{"compound": "Y3AlO6", "space_group": "Cmc21", "system": "at 9 GPa", "method": "DFT-LDA", "calculated direct band gap [eV]": 4.536}
{"compound": "C10H12P2O4", "space_group": "P-1", "method": "TASK", "calculated direct band gap [eV]": 4.592}
{"compound": "Ba3In2O6", "space_group": "I4/mmm", "method": "mTASK", "calculated direct band gap [eV]": 2.859}
{"compound": "cesium fluorosilicate", "space_group": "Fm-3m", "system": "biaxially strained by -1% in the (111) plane", "method": "evGW0@PBEsol", "calculated direct band gap [eV]": 11.50}
{"compound": "SiO2", "space_group": "P6322", "system": "-1.6% uniaxial strain along [11-20]", "method": "DSH", "calculated direct band gap [eV]": 10.64, "median optical excitation energy [eV]": 19.32, "lab value": "unstrained SiO2 (P42/mnm): optical gap 8.75 eV (single crystal, 290 K, optical absorption threshold)"}
{"compound": "Cd3BeS4", "space_group": "R-3m", "method": "GGA-PBEsol", "calculated direct band gap [eV]": 0.359}
{"compound": "C14H12Cl6Si2", "space_group": "P-1", "system": "at a pressure of 1.5 GPa", "method": "DD-PBE0", "calculated direct band gap [eV]": 6.477}
{"compound": "KBe2F5", "space_group": "C2", "system": "+0.5% uniaxial strain along [001]", "method": "HSE", "calculated direct band gap [eV]": 9.477, "elastic strain energy [meV per atom]": -0.061, "applied uniaxial stress (σ > 0 for tension) [GPa]": 0.132}
{"compound": "In5Ga3Se8", "space_group": "P3m1", "system": "ε_[11-20] = +2%, uniaxial", "method": "r²SCAN+D3(BJ)", "calculated direct band gap [eV]": 0.744}
{"compound": "C24H18N6", "space_group": "P-1", "system": "at a pressure of 1 GPa", "method": "PBEsol+D3", "calculated direct band gap [eV]": 0.204}
{"compound": "CIN", "space_group": "Pmmn", "method": "HSE06+D3", "calculated direct band gap [eV]": 5.446}
{"compound": "C10H2F2O2S2", "space_group": "C2/c", "method": "vdW-DF3-opt2", "calculated direct band gap [eV]": 1.030}
{"compound": "B10N8AsP", "space_group": "C222", "method": "r²SCAN", "calculated direct band gap [eV]": 1.048}
{"compound": "ZnCd3S4", "space_group": "P-43m", "method": "vdW-DF", "calculated direct band gap [eV]": 1.239}
{"compound": "TlSbSe", "space_group": "Cm", "method": "TM", "remark": "doubtful: the gap is so narrow that the bands may be crossed or inverted", "calculated direct band gap [eV]": 0.521}
{"compound": "GaB3N4", "space_group": "Imm2", "system": "at a pressure of 4 GPa", "method": "DFT-LDA", "calculated direct band gap [eV]": 1.944}